{"compound": "hexagonal lanthanum sesquioxide", "space_group": "P-3m1, #164", "system": "-1.5% strain applied along the [1-100] axis", "method": "r2SCAN", "volume per atom [Å³ per atom]": 16, "measured": "unstrained La2O3 (Ia-3): volume 18.62 Å³/atom (diffraction)"}
{"compound": "cubic strontium metagermanate", "method": "PBEsol", "average DOS within approximately ±0.2 eV of the Fermi level [states/eV per atom]": 0.121}
{"compound": "delafossite copper aluminum dioxide", "space_group": "R-3m, #166", "system": "ε_biax = -3% in the (11-20) plane", "method": "PET-MAD-S 1.6 (machine-learned potential)", "lattice thermal conductivity at room temperature, averaged over x, y and z [W/m-K]": 68.15, "lattice thermal conductivity perpendicular to the c axis at room temperature [W/m-K]": 61.93, "κph ∥ c at room temperature [W/m-K]": 80.58, "direction-averaged lattice contribution to the thermal conductivity at room temperature with every element isotopically pure [W/m-K]": 69.55, "measured": "unstrained CuAlO2 (delafossite, R-3m): thermal conductivity 3.5 W/(m K) (298 K), thermal conductivity 3.5 W/(m K) (298 K, bulk material)"}
{"compound": "Au2 Rh1 Sc1", "space_group": "P4/mmm, #123", "system": "+3% uniaxial deformation along [110], cell otherwise fixed", "method": "PBEsol", "average DOS within approximately ±0.2 eV of the Fermi level [states/eV per atom]": 0.138, "E_strain [meV atom⁻¹]": 9.628, "σ_uniaxial (tensile > 0) [GPa]": 6.118}
{"compound": "β-silver aluminium oxide", "system": "+2.4% [001]/[010] shear strain", "method": "HSE06", "calculated minimum vertical band gap [eV]": 2.647}
{"compound": "Ag2TlInI4", "space_group": "P2/m", "method": "WC", "calculated minimum vertical band gap [eV]": 1.652}
{"compound": "Bi1 Li1 S2", "space_group": "R-3m, #166", "system": "ε_biax = -1.5% in the (0001) plane", "method": "TASK", "calculated minimum vertical band gap [eV]": 2.534}
{"compound": "Te4 Ti1 Zr1", "space_group": "P2/m, #10", "method": "PBEsol+DMFT", "maximum PM-phase persistent d-shell moment [Bohr magnetons]": 0.120, "maximum instantaneous local moment of a d shell [Bohr magnetons]": 1.535, "quasiparticle mass enhancement": 1.099}
{"compound": "Cd2 Pd1", "space_group": "P-3m1, #164", "method": "SevenNet-0 (machine-learned potential)", "bulk modulus [GPa]": 83}
{"compound": "As6 In7 P1", "space_group": "R3m, #160", "system": "+2% uniaxial deformation along [11-20], cell otherwise fixed", "method": "r2SCAN", "⟨dNN⟩ [Å]": 2.635, "min. In–1NN distance [Å]": 2.574, "maximum first-shell bond length around indium [Å]": 2.662}
{"compound": "Ca3 Ga1 O1", "space_group": "Pm-3m, #221", "system": "ε_biax = -0.8% in the (001) plane", "method": "r2SCAN", "remark": "without LO-TO splitting", "highest phonon wavenumber at q = 0 (without LO–TO splitting) [cm^-1]": 324}
{"compound": "In6P2As3Sb", "space_group": "P-4m2", "method": "HSE06", "volume per atom [Å³ per atom]": 29}
{"compound": "Au1 Pd2 V1", "space_group": "P4/mmm, #123", "system": "-0.75% strain applied along the [100] axis", "method": "SevenNet-0 (machine-learned potential)", "remark": "without LO-TO splitting", "highest phonon wavenumber at q = 0 (without LO–TO splitting) [cm^-1]": 229}
{"compound": "Bi1 Na1 Zn1", "space_group": "P63mc, #186", "method": "PBEsol", "C33 [GPa]": 58.30, "C44 [GPa]": 26.63, "Poisson's ratio νH in the Hill approximation": 0.248, "longitudinal sound velocity vl (polycrystalline) [km/s]": 3.198, "shear sound speed (polycrystalline) [km/s]": 1.851, "θD from elastic constants [K]": 212.0}
{"compound": "Ni1 Pd1 Sn1 Ti1", "space_group": "F-43m, #216", "method": "MACE-MPA-0 (machine-learned potential)", "volume per atom [Å³ per atom]": 16}
{"compound": "Au2 Cd1 Ge1 S2 Se2", "space_group": "P1, #1", "method": "MACE-MPA-0 (machine-learned potential)", "remark": "without LO-TO splitting", "highest phonon wavenumber at q = 0 (without LO–TO splitting) [cm^-1]": 354}
{"compound": "InGa3As4", "space_group": "P-4m2", "method": "r2SCAN", "formation energy [eV per atom]": -0.4}
{"compound": "Ir1 Mo2 Rh1", "space_group": "P4/mmm, #123", "system": "+2.4% equibiaxial strain in (001), other strain components zero", "method": "PBEsol", "remark": "without LO-TO splitting", "highest phonon wavenumber at q = 0 (without LO–TO splitting) [cm^-1]": 179}
{"compound": "Hf1 Te6 Ti2", "space_group": "P-31m, #162", "system": "ε_biax = -2% in the (0001) plane", "method": "LDA", "average DOS within approximately ±0.2 eV of the Fermi level [states/eV per atom]": 0.484}
{"compound": "Ca1 In2 La4 N2 Sr1", "space_group": "I4/mmm, #139", "method": "r2SCAN+SOC", "volume per atom [Å³ per atom]": 27}
{"compound": "Ru6ZnGaSn4", "space_group": "P6/mmm", "method": "r2SCAN", "remark": "doubtful", "formation energy [eV per atom]": 0.0}
{"compound": "Ga1 In1 O3", "space_group": "R3c, #161", "system": "ε_biax = +0.75% in the (0001) plane", "method": "PET-MAD-S 1.6 (machine-learned potential)", "volume per atom [Å³ per atom]": 11, "measured": "unstrained Ga1 In1 O3 (P63/mmc): volume 11.42 Å³/atom (diffraction)"}
{"compound": "Ag1 Cu2 Ru3", "space_group": "P3m1, #156", "method": "r2SCAN", "formation energy [eV per atom]": 0.3}
{"compound": "Hg1 Se1 Te1 Zn1", "space_group": "P3m1, #156", "method": "Stillinger-Weber (force field)", "remark": "without LO-TO splitting", "highest phonon wavenumber at q = 0 (without LO–TO splitting) [cm^-1]": 306}